Formula; Space group; Theory; Remark; Result; measured
Fe₂Ge₃; P-4c2, tetragonal; rVV10; -; "a 5.590 Å; c-axis lattice parameter 9.083 Å"; a = 5.585, c = 8.94 Å
Ni₂NbSn; Fm-3m, cubic; HSEsol; -; a 6.080 Å; a = 6.162 Å (AlCu2Mn type, powder)
BaNd₂Ti₃O₁₀; P2₁/m, monoclinic; r2SCAN0; it relaxed far from the starting structure; "a 7.652 Å; b-axis lattice constant 7.574 Å; c-axis lattice parameter 14.407 Å; β 97.54 degrees"; -
columbite-type NiNb₂O₆; -; BEEF-vdW; -; "a 14.182 Å; b-axis lattice constant 5.782 Å; c-axis lattice parameter 5.071 Å"; a = 14.022, b = 5.675, c = 5.015 Å (diffraction, on the paper's own axes)